Computed values

When Li2ZnSnSTe3 in Cm is calculated with HSE, the calculated band gap is 1.2 eV.

We ran r²SCAN-L on YC2 in P6/mmm, no. 191 (constrained to the YB2 lattice) and found that its near-Fermi-level density of states (DOS, window half-width ≈ 0.2 eV) is 0.432 states/eV per atom and its mean Fermi velocity ⟨v_F⟩ is 6.833 10⁵ m/s.

When Cs2Pb2O3 in R-3m is calculated with DFT-LDA, the calculated minimum direct band gap is 1.034 eV.

We ran GGA-PBEsol on Be3ZnO4 in I-42m, no. 121 and found that its ΔE_f is -2.4 eV per atom.

We ran r²SCAN on ScTi in P-3m1, no. 164 (superlattice with 4/4 periodicity) and found that its net spin moment is 0.3 μ_B/atom.

We ran PBEsol+D3 on ZnSb2Se in R3m, no. 160 and found that its mean atomic volume is 27 Å³/atom.

When Hf2NbSb in P4/mmm, no. 123 is calculated with r²SCAN, the resistivity ρ at 300 K is 24 micro-ohm cm.

We ran GGA-PBEsol on CdCoOS in P4/nmm, no. 129 and found that its C13 is 52.69 GPa, its C33 is 76.91 GPa, its C44 is 0.64 GPa, its maximum spin magnetic moment on a single atom is 0.687 Bohr magnetons and its Voigt-Reuss-Hill Poisson ratio ν_VRH is 0.414.

We ran PET-OMAD-S (machine-learned potential) on ScPt2Ga in P4/mmm and found that its bulk modulus B is 157 GPa.

When AuAsO4 in I-4, no. 82 is calculated with WC, the calculated band gap is 2.0 eV.

When CaCdCu4O6 in Pmm2, no. 25 (-3% isotropic strain within the (100) plane) is calculated with r²SCAN, the lattice constant a is 4.111 Å, the b-axis lattice constant is 9.714 Å, the length of lattice vector c is 3.447 Å, the volumetric mass density is 6.063 g/cm³, the longest Cu–X distance (X = first-shell neighbor) is 2.057 Å and the out-of-plane strain ε_⊥ for the (100) orientation is 1.782 %.

When ordered MgS0.8Se0.2 in R3m, no. 160 is calculated with GGA-PBEsol (remark: without LO-TO splitting), the maximum zone-center phonon frequency (no LO-TO splitting) is 400 cm-1.

We ran GGA-PBEsol on Al2In3P4Sb in R3m, no. 160 and found that its near-Fermi-level density of states (DOS, window half-width ≈ 0.2 eV) is 0.081 states/eV per atom.

When Al2Si2S3O3 in P1 is calculated with GGA-PBEsol, the average electronic part of the relative permittivity is 5.493 and the orientationally averaged refractive index in the long-wavelength limit is 2.344.

When HfZr2VN4 in P3m1, no. 156 is calculated with PET-OMat-S (machine-learned potential), the lowest optical phonon frequency at Γ (imaginary shown as negative) is 84.74 cm-1.

When InGa3AlSb5 in R3m, no. 160 (+2% isotropic strain within the (0001) plane) is calculated with GGA-PBEsol, the ΔE vs. the undeformed cell is 7.556 meV per atom and the avg. in-plane stress (+ = tension) is 1.933 GPa.

We ran LAK on CaAl2C2 in P-3m1 and found that its ΔE_f is -0.3 eV per atom.

When SrBi2SnO6 in R3, no. 146 (at a pressure of 4 GPa) is calculated with r²SCANh, the calculated band gap is 4.0 eV.

As measured, unstrained Pd3Sn (Pm-3m) has a volume of 15.71 Å³/atom (diffraction). When L12 Pd3Sn (+3% isotropic strain within the (110) plane) is calculated with vdW-DF3-opt1, the mean atomic volume is 16 Å³/atom.

When B19 MoIr in Pmma (-1% biaxial strain in the (001) plane) is calculated with GGA-PBEsol, the lowest optical phonon frequency at Γ (imaginary shown as negative) is 119.0 cm-1.

When Mn3PdC in Pm-3m, no. 221 is calculated with DFT-LDA (remark: not the ground state; doubtful), the mean atomic volume is 10 Å³/atom.

When NbHf2SiC4 in P3m1, no. 156 (constrained to the NbTi2SiC4 lattice) is calculated with optB88-vdW, the calculated band gap is 0.0 eV.

We ran PET-OMAD-S+D3(BJ) (machine-learned potential) on ordered MgTe0.5Se0.5 in P4/mmm, no. 123 (superlattice with 1/1 periodicity) and found that its mean atomic volume is 22 Å³/atom.

We ran MACE-MPA-0 (machine-learned potential) on TiRhAl2 in I4/mmm, no. 139 (at a pressure of 4.5 GPa) (remark: doubtful; without LO-TO splitting) and found that its maximum zone-center phonon frequency (no LO-TO splitting) is 339 cm-1.

We ran SevenNet-0 (machine-learned potential) on BaSnSeTe in Pmm2, no. 25 (remark: without LO-TO splitting) and found that its maximum zone-center phonon frequency (no LO-TO splitting) is 122 cm-1.

We ran PET-OMat-S (machine-learned potential) on Zr2AuZn in P4/mmm, no. 123 and found that its ΔE_f is -0.4 eV per atom.

When Rb2TiCl6 in P-3m1 (on the lattice of Cs2TiCl6) is calculated with RS-DDH, the calculated band gap is 4.9 eV.

We ran PET-OMat-S (machine-learned potential) on ordered Sn0.4Si0.1Ge0.5 in R3m, no. 160 and found that its ΔE_f is 0.1 eV per atom.

We ran HSE on PoGa2S4 in I4/m, no. 87 and found that its calculated band gap is 2.5 eV.

We ran HSE on Sc2Co3Ga in R-3m, no. 166 (ε_[1-100] = +1%, uniaxial) and found that its lowest optical phonon frequency at Γ (imaginary shown as negative) is 92.49 cm-1.

We ran r²SCAN on CaRu2Zn2B in P4/mmm, no. 123 and found that its lattice constant a is 4.189 Å, its length of lattice vector c is 5.393 Å, its volumetric mass density is 6.735 g/cm³ and its average nearest-neighbour interatomic distance is 2.337 Å.

When LaLu3O6 in Pmn21 is calculated with MACE-MPA-0+D3(BJ) (machine-learned potential), the energy relative to the composition-weighted average of La2O3 and Lu2O3 in their Pnma forms is 22.46 meV per atom.